Simulation summary

Crystal & Symmetry & Case & Functional & Remark & Result & experiment \\
\hline
ordered Cd0.25Zn0.75O & Pmn2_1 & sulfur replacing oxygen (S(O)) (site 1 of 3), 1/16 substitution & HSE06 hybrid DFT & - & calculated max. energy gap near E_F 2.018 eV; calculated energy gap between occupied and unoccupied states 2.018 eV & Cd0.25Zn0.75O (alloy, P63mc): band gap = 2.46 eV (film, near-band-edge luminescence) \\
In2La6NO & Fm-3m & neutral vacancy on the oxygen sublattice (V(O)), 40-atom cell, chemical potentials of the pure elements & OFR2 & doubtful: it includes the strain energy of another functional's geometry & formation energy 6.85 eV & - \\
BaMgAuGa2 & Imm2 & - & r2SCAN meta-GGA & - & unit cell dimension a 4.458 Å; b-axis lattice constant 4.627 Å; lattice parameter c 11.47 Å; ρ 6.994 g/cc; average nearest-neighbor distance 2.852 Å; closest atom–atom distance 2.691 Å & - \\
TaAl & I41/amd & (001) surface, 10.7 Å film & DFT (PBEsol) & - & electronic density of states near the Fermi level (within about 0.2 eV) 0.574 states/eV per atom & - \\
Si2CGe & Cmm2 & - & DFT (PBEsol) & - & electronic density of states near the Fermi level (within about 0.4 eV) 0.082 states/eV per atom & - \\
SnPdRh2 & I4/mmm & - & vdW-DF-cx & - & electronic density of states near the Fermi level (within about 0.4 eV) 1.122 states/eV per atom & - \\
Ga3V5 & Fmmm & neutral vacancy on the gallium sublattice (v(Ga)) (10-fold site), supercell of 32 atoms, under vanadium-rich conditions & r2SCAN+SOC & doubtful: it includes the strain energy of another functional's geometry & formation energy 3.13 eV & - \\
Ga3In2As3Sb2 & Cm & - & r2SCAN+D3(BJ) & - & calculated energy gap between occupied and unoccupied states 0.097 eV & - \\
chalcopyrite silver gallium telluride & - & tantalum replacing silver (Ta(Ag)), 1/8 substitution & HSE06 hybrid DFT & doubtful: it includes the strain energy of another functional's geometry & substitutional energy 3.48 eV & - \\
Ba2Cu3NiP8 & P-4m2 & - & PET-OMat-S (machine-learned potential) & - & transverse wave speed c_T in a polycrystalline solid 2.813 km/s; elastic Debye temperature θ_D 351.4 K & - \\
SrGd2O4 & Fd-3m & Pb substituting for Sr, 1 in 4 & LC-ωPBE & - & calculated max. energy gap near E_F 8.848 eV; calculated energy gap between occupied and unoccupied states 8.848 eV; net spin magnetic moment per cell 56 μB; largest atomic spin magnetic moment 6.906 μB & - \\
Pb4Sn2S3Se3 & P1 & - & HISS & - & calculated max. energy gap near E_F 0.740 eV; calculated energy gap between occupied and unoccupied states 0.740 eV & - \\
AuBa2N & R-3m & germanium replacing nitrogen (Ge(N)), 1/13 substitution & DFT (PBEsol) & - & net spin magnetic moment per cell 1 μB; largest atomic spin magnetic moment 0.437 μB & - \\
ordered InP0.75As0.25 & P3m1 & - & r2SCAN meta-GGA & - & formation energy from the elements -0.37 eV atom⁻¹ & - \\
TaAsTe & Immm & (001) surface, film thickness 19.3 Å & r2SCAN meta-GGA & - & electronic density of states near the Fermi level (within about 0.2 eV) 0.530 states/eV per atom & - \\
CaMg5La2 & I4/mmm & (100) surface, 12.4 Å film & PET-OMAD-S (machine-learned potential) & - & specific surface energy 0.65 J/m^2 & - \\
Zn6Ti & R-3m & - & r2SCAN+rVV10 & - & cell volume per atom 14.9 Å³/atom & - \\
Cu5P2 & Ibam & (110) surface, film thickness 10.2 Å & vdW-DF3-opt1 & - & electronic density of states near the Fermi level (within about 0.2 eV) 0.374 states/eV per atom & - \\
Mo2Nb & I4/mmm & (001) surface, film thickness 14.3 Å & HSE06 hybrid DFT & - & calculated bandgap energy 0.00 eV & - \\
Zr8N3O2 & C2/m & - & SevenNet-l3i5 (machine-learned potential) & - & formation energy from the elements -1.60 eV atom⁻¹ & - \\
Ti2Hf2Pb4SeO11 & P1 & pair in the close arrangement & r2SCAN meta-GGA & doubtful: two programs disagree under PBEsol & defect–defect interaction energy (negative if attractive) -1.144 eV & - \\
Al3Co6NbTi2 & Pmm2 & - & r2SCAN+rVV10+SOC & - & electronic density of states near the Fermi level (within about 0.4 eV) 0.695 states/eV per atom & - \\
Si & Ia-3 & Cr substituting for Si, 1 in 64 & PET-OMat-S (machine-learned potential) & - & substitutional energy 1.52 eV & - \\
Al4Pt5Cu3Ru2 & Amm2 & - & HSE06 hybrid DFT & - & calculated bandgap energy 0.00 eV & - \\
MnAc2O2Se2 & P-1 & neutral vacancy on the actinium sublattice (V(Ac)), 28-atom simulation cell & TASK & doubtful & calculated max. energy gap near E_F 1.869 eV & - \\
NbBaAs & P4/nmm & - & r2SCAN+D3(BJ) & - & electronic density of states near the Fermi level (within about 0.4 eV) 0.410 states/eV per atom & - \\
Bi2O2BrI & - & neutral vacancy on the bismuth sublattice (V(Bi)) (site 1 of 2) in a sheet, 24-atom simulation cell & DFT (PBEsol) & doubtful & net spin magnetic moment per cell 0.440 μB; largest atomic spin magnetic moment 0.081 μB & - \\
ZnCuTi6 & P4/mmm & neutral vacancy on the titanium sublattice (V(Ti)) (next to 8 Ti and 4 Zn), 32-atom simulation cell & r2SCAN meta-GGA & - & electronic density of states near the Fermi level (within about 0.4 eV) 1.322 states/eV per atom & - \\
CuSc2S & - & (110)-oriented film, approximately 10 Å thick, indexed in the ordered unit cell, with Lu on the outermost Sc sites & DFT (PBEsol) & - & work function Φ 3.06 eV & - \\
Al2CuNi2Ti & Amm2 & (010) surface, film thickness 4.2 Å & DFT (PBEsol) & - & specific surface energy 1.73 J/m^2 & - \\
Hf4TaN4 & I4/m & (001) surface, 6.8 Å film & HSE06 hybrid DFT & doubtful: it includes the strain energy of another functional's geometry & specific surface energy 1.76 J/m^2 & - \\
Ga3PdSc2 & P6_3/mmc & (10-10) surface, film thickness 9.1 Å & DFT (PBEsol) & - & specific surface energy 1.32 J/m^2 & - \\